crystal  space group  case  functional  remark  result  experimental value
indium monotelluride-II  -  -  r²SCAN+rVV10  -  cohesive energy 2.97 eV per atom  -
EuK2GeSe5  P21/c  -  PBE0  -  calculated least direct gap 2.59 eV  band gap 1.84 eV (monoclinic)
chromium aluminum carbide MAX phase  P63/mmc  -  B3LYP  in its own antiferromagnetic order  net magnetic moment 0.00 μB/atom  -
Th3P4-type La3Te4  -  -  HSEsol  -  lattice constant a 9.551 Å  a = 9.619 Å (diffraction)
TiAg2Cs2S4  P42/mcm  -  HSEsol  -  calculated least direct gap 2.90 eV  -
pyrochlore lanthanum hafnium oxide  Fd-3m  -  PBE0  -  formation energy -3.71 eV/atom  -
cubic boron phosphide  -  -  r²SCAN0  -  elastic constant C33 379 GPa; elastic constant C44 207 GPa; elastic constant C66 207 GPa  C44 160 GPa (zincblende, 298 K, Brillouin scattering)
NdGaO3  Pnma  -  r²SCAN0  the highest of several in any direction  LO phonon at Γ 681 cm⁻¹  -
In3La  Pm-3m  -  BEEF-vdW  -  lattice constant a 4.831 Å  a = 4.739 Å
CuCdSe2O6  P21/c  -  HSE06+D3  -  spin moment of Cu 0.75 μB  -
monoclinic CDP  P21/m  -  r²SCAN+D3  -  isotropic shear modulus 11.4 GPa; isotropic Young's modulus 29.7 GPa; isotropic Poisson's ratio 0.308; elastic constant C11 86.4 GPa; elastic constant C12 15.2 GPa; elastic constant C13 10.3 GPa  -
magnesium indium sulfide  Imma  -  MS2  -  formation energy -0.90 eV/atom  -
skutterudite iridium triantimonide  -  -  PBE0  -  calculated least direct gap 1.32 eV  -
TbB4  P4/mbm  -  LDA  -  lattice constant a 7.015 Å; lattice constant c 3.965 Å  a = 7.119, c = 4.029 Å (295 K, synchrotron powder XRD)
orthorhombic germanium monosulfide  Pnma  -  PET-MAD (a learned potential that was trained on r²SCAN), at its own relaxed structure and not DFT's  -  formation energy -0.24 eV/atom  formation enthalpy -69 kJ/mol (298 K)
ZrW2O8  P213  -  r²SCAN0  -  volume 17.5 Å³/atom  volume 17.44 Å³/atom (diffraction)
Pd(IO3)2  Pbca  on the r2SCAN+rVV10 structure  r²SCANh  -  calculated band gap 2.36 eV  -
cyanospinel zinc potassium cyanide  -  -  r²SCAN+D4  -  formation energy -0.20 eV/atom  formation enthalpy -100 kJ/mol, or -0.09422 eV/atom (298 K)
aluminum nitride  -  on the r2SCAN structure  G₀W₀@PBE  -  calculated least direct gap 6.02 eV  band gap 6.02 eV (298 K, direct)
Ba2GaSe4  P21/c  -  B3LYP  -  formation energy -1.67 eV/atom  -
ferroselite (iron diselenide)  -  -  BEEF-vdW  -  elastic constant C33 215 GPa; elastic constant C44 66.9 GPa; elastic constant C66 102 GPa  -
TaTl3S4  I-43m  -  optB86b-vdW  -  formation energy -0.71 eV/atom  -
beryllium  P63/mmc  -  BLYP  without LO-TO splitting  highest zone-center phonon frequency 647 cm-1  -
ZrCuRbSe3  Cmcm  -  LAK  -  volume 26.3 Å³/atom  -